BaCuO2 in Cmcm, no. 63; r2SCAN; E_f: -1.82 eV atom⁻¹
GeO2 in Cmmm, no. 65; HSE06; E_f: -1.48 eV atom⁻¹ [lab value: GeO2 (phase not stated): formation enthalpy -128.6 kcal/mol (298 K)]
cubic F6GeK2; HSE06; E_f: -2.87 eV atom⁻¹ [lab value: F6GeK2 (P-3m1): formation enthalpy -2603 kJ/mol (at 298 K, by solution calorimetry)]
Ba3Dy4O9 in P3, no. 143; r2SCAN; E_f: -3.49 eV atom⁻¹
BBa2C3N3 in P21/m, no. 11; r2SCAN; E_f: -0.48 eV atom⁻¹
C4MoV3 in Pm-3m, no. 221; r2SCAN; E_f: -0.36 eV atom⁻¹
MgN2Zr in R-3m, no. 166; r2SCAN; E_f: -1.60 eV atom⁻¹
INZr in Amm2, no. 38; r²SCAN+rVV10; E_f: -1.61 eV atom⁻¹
Mg4Fe3O8 in Immm; r²SCAN+U; E_f: -2.33 eV atom⁻¹
BCoTa in Pnma, no. 62; PBE; E_f: -0.62 eV atom⁻¹
half-Heusler MgPtSn; r2SCAN; E_f: -0.73 eV atom⁻¹
Ag2MnNiO4 in P2/m, no. 10; r²SCAN+U; E_f: -1.16 eV atom⁻¹